Calculated properties

Within DFT-LDA, YNaTlCsCl6 (F-43m, cubic) is found to have an average volume per atom of 27.4 Å^3/atom.
V3TaMo2C4 (P-3m1, trigonal) was studied in mBEEF, where its average volume per atom equals 11.3 Å^3/atom.
rocksalt NbC was studied in BLYP, where its average volume per atom equals 11.8 Å^3/atom. As measured, NbC (Fm-3m) has a volume of 11.16 Å³/atom (diffraction).
Within SevenNet-0 (machine-learned potential), Pb4SeS3 (Cmmm) is found to have an average volume per atom of 27.8 Å^3/atom.
In3AgNiRh (Amm2, orthorhombic) (+1% (001) biaxial strain) was studied in BEEF-vdW, where its average volume per atom equals 18.3 Å^3/atom.
In2AuCuPd6 (P-1, triclinic) (+1.6% (001) biaxial strain) was studied in PET-OMat-S (machine-learned potential), where its average volume per atom equals 16.5 Å^3/atom.
BiAuCa (P6_3mc, hexagonal) was studied in r2SCAN meta-GGA, where its average volume per atom equals 26.3 Å^3/atom. In the lab, BiAuCa (F-43m) shows a volume of 26.80 Å³/atom (diffraction).
Fe3PdPt2 (P3m1, trigonal) was studied in HSE12, where its average volume per atom equals 14.2 Å^3/atom.
Within r2SCAN meta-GGA, SnPb4Se2Te3 (R3m, rhombohedral) is found to have an average volume per atom of 32.1 Å^3/atom.
Within SG4, ZnIr3La4 (Pmm2, orthorhombic) is found to have an average volume per atom of 23.7 Å^3/atom.
Ga2B2P3Sb (R3m) (+4.5% biaxial strain in the (0001) plane) was studied in HSE06 hybrid DFT, where its average volume per atom equals 18.8 Å^3/atom.
Within PET-OMat-S (machine-learned potential), Zn4PbTe5 (R-3m, rhombohedral) (at 3 GPa) is found to have an average volume per atom of 24.8 Å^3/atom.
Within HSE06+D3, LaOBr (P4/nmm, tetragonal) is found to have an average volume per atom of 21.3 Å^3/atom. In the lab, it shows a volume of 21.31 Å³/atom (diffraction).
Cd3SbCl3 (Pm-3m) was studied in r2SCAN meta-GGA, where its average volume per atom equals 26.2 Å^3/atom.
AlAuSc (P-62c, hexagonal) was studied in PET-OMat-S (machine-learned potential), where its average volume per atom equals 18.7 Å^3/atom.
Within SevenNet-l3i5 (machine-learned potential), AlCuF6 (P-3, trigonal) is found to have an average volume per atom of 11.9 Å^3/atom.
Hg2STe (Pmc2_1, orthorhombic) was studied in r2SCAN meta-GGA, where its average volume per atom equals 30.6 Å^3/atom.
TaAlPb2O6 (P4/mmm, tetragonal) (P4/mmm configuration, 67% heteroatomic pairs) was studied in HSE06 hybrid DFT, where its average volume per atom equals 12.1 Å^3/atom.
NbBiO4 (C2/c, monoclinic) (-1.5% (010) biaxial strain) was studied in DFT (PBEsol), where its average volume per atom equals 12.8 Å^3/atom. Experiment gives unstrained NbBiO4 (P-1) a volume of 13.55 Å³/atom (diffraction).
MnMo3Se8 (R-3m, rhombohedral) was studied in r2SCAN+rVV10, where its average volume per atom equals 21.1 Å^3/atom.
Within DFT (PBEsol), Pt3Pd2In (Fddd) (-2% biaxial strain in the (001) plane) is found to have an average volume per atom of 15.2 Å^3/atom.
GaNiRu2Sc4 (R-3m, rhombohedral) was studied in SevenNet-0 (machine-learned potential), where its average volume per atom equals 16.8 Å^3/atom.
AgWP2S6 (P2/c) was studied in r2SCAN+rVV10, where its average volume per atom equals 19.9 Å^3/atom.
Within r2SCAN meta-GGA, SnGa3Zn4Sr2 (P-4m2, tetragonal) (at 4 GPa) is found to have an average volume per atom of 19.9 Å^3/atom.
Within MACE-MPA-0 (machine-learned potential), ZrV2Te4 (Cm) is found to have an average volume per atom of 25.4 Å^3/atom.
MoW4Nb3 (I4/mmm, tetragonal) (at 5 GPa) was studied in DFT (PBEsol), where its average volume per atom equals 15.9 Å^3/atom.
Within PET-OMat-S (machine-learned potential), SnZn2PbSe4 (Pmmm, orthorhombic) is found to have an average volume per atom of 24.5 Å^3/atom.
Within SevenNet-l3i5 (machine-learned potential), Zn3Hg2Se2STe2 (P1, triclinic) (P1 configuration, 54% heteroatomic pairs) is found to have an average volume per atom of 27.8 Å^3/atom.
Al3CoNi2 (P4/mmm, tetragonal) was studied in r2SCAN meta-GGA, where its average volume per atom equals 11.6 Å^3/atom.
Cs4Ag2PAs (Amm2) was studied in DFT (PBEsol), where its average volume per atom equals 34.2 Å^3/atom.
Within DFT (PBEsol), Au2AgCsSe2 (C2/m, monoclinic) (-1.6% (001) biaxial strain) is found to have an average volume per atom of 30.8 Å^3/atom.
Within EAM (force field), TiMo (Pmmn) is found to have an average volume per atom of 16.5 Å^3/atom.